Simulation summary

| crystal | symmetry | case | method | remark | result | expt. |
|---|---|---|---|---|---|---|
| Hf3Nb6Al5Hg | Cmmm | dopants close together | PBEsol | - | DOS within ~0.4 eV of EF 0.755 states/eV per atom; E(pair) − E(isolated defects) 0.016 eV | - |
| Sr2RhPtN | P4/mmm | substitutional oxygen impurity at the nitrogen site, doped with 25% oxygen | PBEsol | - | DOS within ~0.4 eV of EF 0.369 states/eV per atom | - |
| HfTaW2Si2 | Fmm2 | - | HSE06 | - | DOS within ~0.4 eV of EF 0.523 states/eV per atom | - |
| Pd15AuIn4 | P4/mmm | - | LDA | - | DOS within ~0.4 eV of EF 0.824 states/eV per atom | - |
| Ba2P | Cmce | substitutional cesium impurity at the barium site, substituted fraction x = 1/16 | r2SCAN | doubtful: the cells may differ in a second way, such as a distortion that only some of them made, so their differences needn't come from the stated change | DOS within ~0.4 eV of EF 0.507 states/eV per atom | - |
| TaNb6C3N4 | Cm | substitutional chlorine impurity at the nitrogen site (site 4 of 4), substituted fraction x = 1/12 | rMS-RPBEl | - | DOS within ~0.4 eV of EF 0.426 states/eV per atom | - |
| LaPd2GaGe | P4/nmm | neutral interstitial carbon atom, 30-atom supercell | HSE06 | - | DOS within ~0.4 eV of EF 0.479 states/eV per atom | - |
| Ti8Nb2C7N | Cc | distant pair | r2SCAN-L | - | DOS within ~0.4 eV of EF 0.386 states/eV per atom | - |
| ZrVSe4 | P2/m | - | r2SCAN-L | - | DOS within ~0.4 eV of EF 0.502 states/eV per atom; spin polarization near EF 73.43 %; maximum local spin moment 1.347 μB | - |
| Cu3SbTe4 | I-42m | - | HSE06 | - | DOS within ~0.4 eV of EF 0.187 states/eV per atom | - |
| TiHfCN | P4mm | substitutional vanadium impurity at the titanium site (next to 5 C and 1 N), substituted fraction x = 1/12 | r2SCAN | - | DOS within ~0.4 eV of EF 0.292 states/eV per atom | - |
| Sc2ZrAl6 | P6/mmm | substitutional tantalum impurity at the zirconium site, substituted fraction x = 1/6 | PBEsol | - | DOS within ~0.4 eV of EF 0.396 states/eV per atom | - |
| Fe6B2Ge | Immm | substitutional carbon impurity at the boron site (next to 1 B and 8 Fe), substituted fraction x = 1/8 | r2SCAN | - | DOS within ~0.4 eV of EF 0.611 states/eV per atom; spin polarization near EF -36.49 %; M_tot per cell 52.04 μB; maximum local spin moment 2.486 μB | - |
| Hf2MoGa5 | I4/mmm | neutral missing gallium atom (next to 6 Ga, 4 Hf and 2 Mo), 32-atom supercell | HSE06 | - | DOS within ~0.4 eV of EF 0.379 states/eV per atom | - |
| W2B | I4/mcm | - | LDA | - | DOS within ~0.4 eV of EF 0.551 states/eV per atom | - |
| TaRhP | P31m | neutral interstitial carbon atom, 27-atom supercell | LDA | doubtful: the average over energy may be far from the value at the Fermi level itself, and can even change the other way | DOS within ~0.4 eV of EF 0.451 states/eV per atom | - |
| Ru3IrCu2Al6 | P4mm | neutral Cu-on-Ir antisite, 48-atom cell | vdW-DF2 | - | DOS within ~0.4 eV of EF 0.444 states/eV per atom | - |
| La4Au3Ag | Pm | Zn substituting for Ag, 1 in 4 | vdW-DF-cx | - | DOS within ~0.4 eV of EF 0.930 states/eV per atom | - |
| Ti6GaC | R-3 | substitutional nitrogen impurity at the carbon site, substituted fraction x = 1/4 | HSEsol | - | DOS within ~0.4 eV of EF 0.571 states/eV per atom | - |
| ZrSiP2 | Pm | substitutional tin impurity at the silicon site, doped with 25% tin | HISS | - | DOS within ~0.4 eV of EF 0.039 states/eV per atom | - |
| Ag2GaAl6 | C2/m | - | LDA | - | DOS within ~0.4 eV of EF 0.405 states/eV per atom | - |
| MnGa4 | R-3m | - | r2SCAN | - | DOS within ~0.4 eV of EF 0.240 states/eV per atom; maximum local spin moment 1.765 μB | MnGa4 (Im-3m): ordered moment = 0.8 μB (for Mn, at 1.5 K, by neutron powder diffraction, on a polycrystal) |
| Sr2CuSi | R3m | neutral Si vacancy, 28-atom cell | HSE06 | - | DOS within ~0.4 eV of EF 0.530 states/eV per atom | - |
| Zr3Ta5C8 | Cm | - | rMS-RPBEl | - | DOS within ~0.4 eV of EF 0.271 states/eV per atom | - |